First-principles data

Mg6Al2ScGaO12 (space group Pm, No. 6) | B3LYP (remark: doubtful: it includes the strain energy of another functional's geometry) | mixing enthalpy with respect to R3m Mg3AlGaO6 and R3m Mg3AlScO6: -3.455 meV per atom
WC-type WN (11-20) surface, 10.0 Å thick film | WC | calculated VBM–CBM gap: 0.00 eV
InGaAl2SeS5 (space group Pm, No. 6) | HSE06 (remark: doubtful: it includes the strain energy of another functional's geometry) | mixing enthalpy with respect to Pm InGaAl2Se6 and Pm InGaAl2S6: 8.648 meV per atom
YTh3 (space group Pm-3m, No. 221), hafnium-on-thorium substitution (Hf_Th), 1/24 substitution | PBEsol | DOS within ~0.4 eV of EF: 1.561 states/eV per atom
Pd6ZnHg (space group P-6m2, No. 187) | LDA | length of lattice vector a: 5.470 Å | unit cell dimension c: 4.505 Å
β-Mn2V2O7 (space group C2/m, No. 12) | PBE | length of lattice vector a: 6.407 Å | length of lattice vector b: 8.763 Å | unit cell dimension c: 5.061 Å; vs measured: a = 6.713, b = 8.725, c = 4.969 Å (beta, monoclinic, diffraction, on the paper's own axes)
NaLaZn2Cd2P4 (space group Pm) | PBEsol | average distance from Cd to its 4 nearest neighbors: 2.559 Å | average distance from Zn to its 4 nearest neighbors: 2.563 Å
SnGeSeTe (11-20) surface (space group R3m, No. 160), 10.6 Å thick film | HSE06 | calculated lowest direct bandgap: 1.043 eV
W3MoS4Te4 (space group Pm, No. 6) | LDA (remark: doubtful: it includes the strain energy of another functional's geometry) | ΔEf: -0.56 eV atom⁻¹
Na3LiI4 (10-10) surface (space group R-3m, No. 166), 5.2 Å thick film | PBE | electron affinity (EA): 2.62 eV
InGa2Sb3 (space group I-4m2, No. 119) | PET-MAD-S 1.6 (machine-learned potential) | stiffness matrix element C44: 33.51 GPa | Voigt-Reuss-Hill Poisson ratio ν_VRH: 0.264 | estimated Vickers hardness (empirical correlation): 3.843 GPa | longitudinal acoustic velocity (polycrystalline average): 3.781 km s⁻¹ | transverse sound velocity vt of the polycrystalline aggregate: 2.142 km s⁻¹ | Debye characteristic temperature from elastic data: 225.9 K
W2TiMoSe8 (space group Pmm2, No. 25) | PBE+rVV10L | DOS within ~0.4 eV of EF: 0.309 states/eV per atom
arsenopyrite FeAsS (010) surface, 11.2 Å thick film | PBE (remark: doubtful: it includes the strain energy of another functional's geometry) | surface formation energy: 1.16 J m-2
FeNiS4 (110) surface (space group P2/m, No. 10), 5.4 Å thick film | LDA (remark: doubtful) | surface formation energy: 0.63 J m-2
RuIr (11-20) surface (space group R-3m, No. 166), 5.4 Å thick film | PW91 | E_vac − EF: 4.64 eV
TaVO5 (space group Pnma, No. 62), titanium-on-vanadium substitution (Ti_V), 1/4 substitution | r2SCAN | energy of substitution: 0.80 eV
KFe2As2 (space group I4/mmm, No. 139) | PBE | DOS within ~0.2 eV of EF: 0.806 states/eV per atom | spin polarization ratio near the Fermi energy: -63.90 % | largest local magnetic moment (spin contribution): 0.903 μ_B
Nb6AlAs (space group Pm-3, No. 200), germanium-on-arsenic substitution (Ge_As), 1/4 substitution | PBEsol | length of lattice vector a: 5.113 Å | mean dopant-site bond length (CN = 12): 2.858 Å | volumetric strain based on volume per atom: 0.132 %
Al2O3 (11-20) surface (space group R3m, No. 160), 6.0 Å thick film | HSE06@PBE | ionization energy: 8.05 eV
LaSbO4 (space group Cmc2_1, No. 36) | PBEsol | effective mass of electrons: 0.53 m_e
bromellite (BeO) | PBEsol | cell volume per atom: 6.9 Å³/atom; vs measured: volume = 6.90 Å³/atom (diffraction)
beta-Nb2N (space group P-31m, No. 162), neutral interstitial oxygen (O_i), N-rich limit, 27-atom supercell | PBE | formation energy E_f: -1.26 eV
cubic Mn3Ga (110) surface (space group Fm-3m, No. 225), 4.0 Å thick film | LDA (remark: not the ground state; doubtful: it includes the strain energy of another functional's geometry) | surface formation energy: 2.22 J m-2
BeGeAs2 (space group R3m, No. 160), phosphorus-on-arsenic substitution (P_As) (next to 1 Be and 3 Ge), 1/14 substitution | PBE+D3 | DOS within ~0.4 eV of EF: 0.068 states/eV per atom